Calculated properties

wurtzite BN, under 9 GPa
functional: GW (G₀W₀@PBE)
calculated band gap Eg: 6.68 eV
measured: BN (hexagonal, P63/mmc) at ambient pressure: band gap 5.97 eV (bulk)

B1 SrO
functional: GW (G₀W₀@PBE)
calculated band gap Eg: 5.06 eV
measured: band gap 5.77 eV

cubic CsCdH3 (Pm-3m, No. 221)
functional: SCAN
calculated band gap Eg: 0.00 eV

antiperovskite Ca3NSb, (111) in-plane biaxial strain of -3%, no out-of-plane cell relaxation
functional: PBE0@PBE
calculated band gap Eg: 1.83 eV

rock-salt LaP, -1.5% uniaxial deformation along [001]
functional: LDA (VWN)
calculated band gap Eg: 0.00 eV

tetragonal BaPbSe2 (P4/mmm, No. 123)
functional: DFT (LDA)
calculated band gap Eg: 0.91 eV

tetragonal ScGa2AlN4 (P-42m, No. 111)
functional: DFT-PBEsol
calculated band gap Eg: 2.52 eV

hexagonal LaLiGe (P6_3mc, No. 186)
functional: DFT-PBE
calculated band gap Eg: 0.00 eV

body-centered cubic Rb
functional: rSCAN
calculated band gap Eg: 0.00 eV
measured: band gap 0 eV (a metal, no gap)

rock-salt BaTe
functional: PBE0
calculated band gap Eg: 2.66 eV

cubic Cs3Bi (Fm-3m, No. 225)
functional: GW (G₀W₀@PBE)
calculated band gap Eg: 0.94 eV
measured: band gap 0.55 eV (β)

rhombohedral ScAlN2 (R3m, No. 160), -0.5% uniaxial deformation along [1-100]
functional: DFT-PBEsol
calculated band gap Eg: 2.93 eV

hexagonal Mo3ZrN4 (P-6m2, No. 187)
functional: DFT-PBEsol
calculated band gap Eg: 0.00 eV

zinc-blende ZnSe (F-43m), at 0.5 GPa
functional: PBEsol+D3(BJ)
calculated band gap Eg: 1.31 eV
measured: ZnSe (F-43m) at ambient pressure: band gap 2.6 eV (300 K)

Al6P5N (P31m)
functional: DFT-PBE
calculated band gap Eg: 1.55 eV

rock-salt NaBr (Fm-3m)
functional: GW (G₀W₀@LDA)
calculated band gap Eg: 6.54 eV
measured: optical gap 6.7 eV (lowest absorption peak)

MgSiO3 (R-3c)
functional: DFT-PBE
calculated band gap Eg: 3.61 eV
measured: MgSiO3 (enstatite, Pbca): band gap 8.8 eV (300 K, normal-incidence specular reflectance)

BaRh2 (Fd-3m)
functional: DFT-PBE
calculated band gap Eg: 0.00 eV
measured: band gap 0 eV (C15, a metal, no gap)

tetragonal MoCoAgCu (I-4m2, No. 119), lattice fixed to that of MoCoNiCu
functional: revPBE
calculated band gap Eg: 0.00 eV

MoVC (P3m1)
functional: optB86b-vdW
calculated band gap Eg: 0.00 eV
measured: MoVC (hexagonal): band gap 0 eV (a metal, no gap)

trigonal Pd2AuAgSn (P3m1, No. 156)
functional: r2SCAN+SOC
calculated band gap Eg: 0.00 eV

wurtzite GaN (P63mc)
functional: GW (G₀W₀@PBE)
calculated band gap Eg: 3.12 eV
measured: band gap 3.4 eV (2H)

AlB2-type MgB2 (P6/mmm), at 5 GPa
functional: WC
calculated band gap Eg: 0.00 eV
measured: MgB2 (P6/mmm) at ambient pressure: band gap 0 eV (a metal, no gap)

hexagonal MoSi2 (P6_422, No. 181), lattice fixed to that of CrSi2
functional: DFT-PBE
calculated band gap Eg: 0.00 eV

ScAlRh2 (P4/mmm)
functional: DFT-PBEsol
calculated band gap Eg: 0.00 eV

zinc-blende CdS (F-43m), +1.5% biaxial strain in the (110) plane
functional: DFT (LDA)
calculated band gap Eg: 0.84 eV
measured: unstrained CdS (sphalerite, F-43m): band gap 2.42 eV (298 K)

rhombohedral AlBP2 (R3m, No. 160)
functional: GW (G₀W₀@PBE)
calculated band gap Eg: 1.18 eV

monoclinic Cd2TeSe (Cm, No. 8)
functional: HSE06@PBE
calculated band gap Eg: 1.21 eV

rhombohedral Rh3Sn2S2 (R-3m, No. 166), lattice fixed to that of Ni3Sn2S2
functional: DFT-PBE
calculated band gap Eg: 0.00 eV

trigonal MgZn2O3 (P3m1, No. 156)
functional: GW (G₀W₀@PBE)
calculated band gap Eg: 2.65 eV
measured: MgZn2O3 (alloy, P63mc): band gap 3.99 eV (film, optical transmission)

rhombohedral LaCuSe2 (R-3m, No. 166)
functional: DFT-PBE
calculated band gap Eg: 1.92 eV

rhombohedral LaGaO3 (R-3c, No. 167), lattice fixed to that of LaAlO3
functional: DFT-PBE
calculated band gap Eg: 4.42 eV
measured: unstrained LaGaO3 (Pnma): band gap 4.4 eV